DFT results

crystal & space group & method & remark & highest phonon wavenumber at q = 0 (without LO–TO splitting) [cm-1] & lab value \\
\hline
Ca-Ir-Au compound CaIrAu & #74 & PET-OMAD-S (machine-learned potential) & without LO-TO splitting & 217 & - \\
Si & - & PET-OMAD-S (machine-learned potential) & without LO-TO splitting & 506 & highest zone-centre phonon = 520 cm⁻¹ (diamond cubic, single crystal, micro-Raman) \\
CuAlO2 & I-42d & DFT (PBEsol) & without LO-TO splitting & 776 & CuAlO2 (delafossite, R-3m): highest zone-centre phonon = 767 cm⁻¹ (powder, Raman spectroscopy) \\
Ti-Ru-Pt-Al compound TiRu2PtAl2 & #65 & DFT (PBEsol) & without LO-TO splitting & 350 & - \\